Calculated properties

We ran vdW-DF2 on In₃La (Pm3̄m) and found that its unit-cell parameter a is 4.979 Å. Measurements on it find a = 4.739 Å. When 3C-CSi (F4̄3m) is calculated with r2SCAN0, the ΔEf is -0.3 eV/atom. Experiment gives it a formation enthalpy of -65.3 kJ/mol (β, cubic, 298 K). We ran MS2 on Na2Mg(CO3)2 (R-3) and found that its elastic modulus C33 is 106 GPa, its elastic modulus C44 is 23.4 GPa and its elastic modulus C66 is 68.7 GPa. When Ca₃LiO₆Os (R3̄c) is calculated with BEEF-vdW, the m_spin(Os) is 1.33 Bohr magnetons. In experiments on it, the ordered moment is 2.2 μB (for Os, neutron powder diffraction). When orthorhombic SSn (Pnma) (after r2SCAN+rVV10 structural relaxation) is calculated with DFT-r2SCAN, the electronic dielectric constant is 12.5. In the lab, it shows an electronic permittivity of 14 (single crystal, along c, 300 K, oscillator fit to polarised far-infrared reflectivity). We ran vdW-DF3-opt2 on matlockite-type BiIO and found that its atomic volume is 25 Å³ per atom. In experiments on it, the volume is 24.16 Å³/atom (diffraction). We ran PET-OMATPES (a learned potential that was trained on r2SCAN), at its own relaxed structure and not DFT's on scacchite (MnCl2) (R-3m) and found that its atomic volume is 24 Å³ per atom. We ran DFT-PBEsol on anti-ReO3 Cu₃N and found that its unit-cell parameter a is 3.765 Å. As measured, it has a = 3.81 Å (D0_9). When cubic EuF₂ is calculated with r2SCAN+D3, the shear modulus of a randomly oriented polycrystal is 33.2 GPa, the Young's modulus of a randomly oriented polycrystal is 87.3 GPa, the effective isotropic Poisson ratio is 0.316, the elastic modulus C11 is 126 GPa, the elastic modulus C12 is 55.5 GPa and the elastic modulus C13 is 55.5 GPa. As measured, it has a shear modulus of 30.79 GPa (fluorite, single crystal, 300 K, Hill average of single-crystal constants, ultrasonic pulse), a Poisson's ratio of 0.294 (fluorite, single crystal, 300 K, Hill average of single-crystal constants, ultrasonic pulse), a C11 of 121.6 GPa (fluorite, single crystal, 77 K, ultrasonic) and a C12 of 43.4 GPa (fluorite, single crystal, 300 K, ultrasonic). When AlB2-type ZrB2 (P6/mmm) is calculated with DFT (LDA), the ΔEf is -1.1 eV/atom. In the lab, it shows a formation enthalpy of -322.6 kJ/mol (C32, 298 K). We ran DFT (LDA) on zinc-blende HgSe (F-43m) and found that its TO phonon wavenumber at the Brillouin zone centre is 132 cm⁻¹. Measurements on it find a zone-centre TO phonon of 121 cm⁻¹ (cubic). We ran DFT-HSE06 on BiClTe (P6₃mc) (after r2SCAN+rVV10 structural relaxation) and found that its calculated minimum direct band gap is 1.84 eV. Experimentally, BiClTe (P63mc) has a band gap of 0.77 eV (an absorption edge that doping may raise slightly, at 5 K, by infrared transmission, on thin flakes). We ran B3LYP on L12 ScAl3 (Pm-3m) and found that its atomic volume is 17 Å³ per atom. When spinel ZnGa2O4 (Fd-3m) is calculated with optB88-vdW, the ΔEf is -2.0 eV/atom. When rhombohedral Bi₂Te₃ (R3̄m) is calculated with optB88-vdW, the elastic modulus C33 is 29.7 GPa, the elastic modulus C44 is 19.2 GPa and the elastic modulus C66 is 23.2 GPa. Experimentally, Bi2Te3 (R-3m) has a C33 of 47.68 GPa (single crystal, 300 K), a C44 of 27.4 GPa (at room temperature, on a single crystal) and a C66 of 23.35 GPa (single crystal, 300 K, sound velocity). When AuCl₃ (P2₁/c) is calculated with revPBE (remark: it relaxed far from the starting structure), the atomic volume is 53 Å³ per atom. When it is measured, the volume is 26.81 Å³/atom (diffraction).